DFT (r2SCAN) predicts that Ca2CuFeO3Se [P4/nmm] has a maximum atomic magnetic moment μ_max of 3.60 Bohr magnetons, a magnetisation μ0M of 0.00 T and an energy by which FM order is favored over the best competing order of -268 meV per magnetic atom. Measurements on Ca2CuFeO3Se (P-42m) find an ordered moment of 4.02 μB (for Fe, 8 K, neutron powder diffraction).

DFT (r2SCAN) gives Sr2NiWO6 [I4/m] a maximum atomic magnetic moment μ_max of 1.66 Bohr magnetons, a magnetisation μ0M of 0.00 T and an energy by which FM order is favored over the best competing order of -24 meV per magnetic atom. When it is measured, the ordered moment is 1.9 μB (tetragonal B-site ordered double perovskite, for Ni, 1.5 K, neutron powder diffraction).

DFT (r2SCAN) gives tetragonal GaGeMn [#129] a maximum atomic magnetic moment μ_max of 3.42 Bohr magnetons, a magnetisation μ0M of 0.00 T, a magnitude of the spin polarization at the Fermi level of 0.00 % and an energy by which FM order is favored over the best competing order of -18 meV per magnetic atom. Experiment gives it an ordered moment of 1.66 μB (Cu2Sb type, for Mn, M(I) site) and a saturation magnetisation of 0.417 T (293 K).

r²SCAN+U predicts that spinel MgMn2O4 [#141] has a maximum atomic magnetic moment μ_max of 3.33 Bohr magnetons, a magnetisation μ0M of 0.00 T and an energy by which FM order is favored over the best competing order of -46 meV per magnetic atom. In experiments on MgMn2O4 (phase not stated), the saturation moment per atom is 0.029 μB (4.2 K, approximate).

DFT (r2SCAN) predicts that MnV2O5 [Cmcm] has a maximum atomic magnetic moment μ_max of 3.98 Bohr magnetons, a magnetisation μ0M of 0.00 T and an energy by which FM order is favored over the best competing order of -15 meV per magnetic atom.

DFT (r2SCAN) predicts that K2NiF4-type CoO4Sr2 (remark: the magnetic order is undecided) has a maximum atomic magnetic moment μ_max of 1.69 Bohr magnetons, a magnetisation μ0M of 0.26 T, a magnitude of the spin polarization at the Fermi level of 66 % and an energy by which FM order is favored over the best competing order of 0.0 meV per magnetic atom.

DFT (r2SCAN) gives ThCo2Sn2 [P4/nmm] a maximum atomic magnetic moment μ_max of 1.35 Bohr magnetons, a magnetisation μ0M of 0.00 T and a magnitude of the spin polarization at the Fermi level of 0.00 %.

DFT (r2SCAN) predicts that TaCo4Ga3 [I4/mmm] has a maximum atomic magnetic moment μ_max of 0.84 Bohr magnetons, a magnetisation μ0M of 0.32 T, a magnitude of the spin polarization at the Fermi level of 11 % and an energy by which FM order is favored over the best competing order of 8 meV per magnetic atom.